At the SOGGA level, Pb6S5Te (space group P-3m1) shows a theoretical widest gap near the Fermi level of 0.369 eV and a theoretical gap between filled and empty levels of 0.369 eV.
At the DFT-HSE06 level, Sc2Te3 (scandium sesquitelluride) (space group P-1) shows a theoretical widest gap near the Fermi level of 0.921 eV and a theoretical gap between filled and empty levels of 0.921 eV.
At the DFT-HSE06 level, AgCrP2S6 (silver chromium thiophosphate) (space group P2/c) (remark: not the ground state) shows a theoretical widest gap near the Fermi level of 2.053 eV, a theoretical gap between filled and empty levels of 2.053 eV and a largest spin moment on one atom of 2.978 μB. Measurements on it find an optical gap of 1.32 eV (300 K, absorption onset from transmission and reflection).
According to DFT-PBEsol, Ag substituting for Mo in wolframite-type MgMoO4 (space group P2/c) (1 in 4) has a theoretical widest gap near the Fermi level of 1.127 eV and a theoretical gap between filled and empty levels of 0.000 eV. Experimentally, undoped MgMoO4 (C2/m) has a band gap of 4.97 eV (single crystal, optical absorption edge).
According to DD-r2SCANH, CdZn4Se2Te3 (space group Cm) has a theoretical widest gap near the Fermi level of 2.071 eV and a theoretical gap between filled and empty levels of 2.071 eV.
At the DFT-HSE06 level, Br(S) (site 3 of 5) in MgZn7S5Se3 (space group Cm) (substitution level 1/10) shows a theoretical widest gap near the Fermi level of 2.756 eV and a theoretical gap between filled and empty levels of 0.000 eV.
At the r2SCAN+D3(BJ) level, I(Se) (site 5 of 5) in Zr2Pt3S5Se5 (space group P3m1) (substitution level 1/15) shows a theoretical widest gap near the Fermi level of 0.333 eV and a theoretical gap between filled and empty levels of 0.000 eV.
According to DFT-r2SCAN, CuBC4N4 (space group P-43m) has a theoretical widest gap near the Fermi level of 3.469 eV and a theoretical gap between filled and empty levels of 3.469 eV.
At the vdW-DF3-opt1 level, BaLa2O4 (space group Fd-3m) shows a theoretical widest gap near the Fermi level of 3.458 eV and a theoretical gap between filled and empty levels of 3.458 eV.
According to DFT-HSE06, orthorhombic BaSi2 (space group Pnma) has a theoretical widest gap near the Fermi level of 1.257 eV and a theoretical gap between filled and empty levels of 1.257 eV. In the lab, it shows a band gap of 1.3 eV (orthorhombic, BaSi2 type, 300 K, indirect; one of two listed values).
At the DFT-HSE06 level, F(O) (site 4 of 4) in K6CuSi2O8 (space group P-1) (substitution level 1/16) shows a theoretical widest gap near the Fermi level of 2.965 eV, a theoretical gap between filled and empty levels of 2.965 eV, a net spin moment of the cell of 1 μB and a largest spin moment on one atom of 0.683 μB.
At the DFT-HSE06 level, Ge(Se)^0 (site 1 of 4) in KLaGeSe4 (space group P2_1) (28-atom supercell) shows a theoretical widest gap near the Fermi level of 1.366 eV, a theoretical gap between filled and empty levels of 1.366 eV, a net spin moment of the cell of 2 μB and a largest spin moment on one atom of 0.576 μB.
According to GW (G₀W₀@r2SCAN), P(O) in Sr3CaIrO6 (space group R-3c) (substitution level 1/24) has a theoretical widest gap near the Fermi level of 2.426 eV and a theoretical gap between filled and empty levels of 0.902 eV.
According to GW (G₀W₀@PBE), β-YDS (space group C2/m) has a theoretical widest gap near the Fermi level of 6.820 eV and a theoretical gap between filled and empty levels of 6.820 eV.
At the r2SCAN+D3(BJ)-ATM level, Cu2HgSiSSe3 (space group Cm) shows a theoretical widest gap near the Fermi level of 0.366 eV and a theoretical gap between filled and empty levels of 0.366 eV.
According to DFT-r2SCAN, a sheet of WTe2 has a theoretical widest gap near the Fermi level of 1.113 eV and a theoretical gap between filled and empty levels of 1.113 eV.